Simulation summary

[BLYP] BaNa2SiSe4 (I-42m, tetragonal): calculated direct gap Eg,dir = 2.330 eV
[vdW-DF] NbLaBa2O6 (R-3, rhombohedral), in the unit cell of Ba2LaBiO6: calculated direct gap Eg,dir = 2.860 eV
[PBEsol0] CdInPS (R3m): calculated direct gap Eg,dir = 2.074 eV
[PBE0] IrNaSSe (R3m, rhombohedral): calculated direct gap Eg,dir = 2.128 eV
[DD-r²SCANH] IO2F (Cc, monoclinic), (010) in-plane biaxial strain of +3%, no out-of-plane cell relaxation: calculated direct gap Eg,dir = 4.593 eV
[AK13] zinc-blende CdTe (F-43m), +1.5% shear strain between [110] and [001]: calculated direct gap Eg,dir = 1.820 eV [experimental value: unstrained CdTe (F-43m): band gap = 1.44 eV]
[HSE06] PbHgSe2 (Pmc21, orthorhombic): calculated direct gap Eg,dir = 1.759 eV
[HSE06] Fr2NbSeBr5 (I4mm): calculated direct gap Eg,dir = 2.494 eV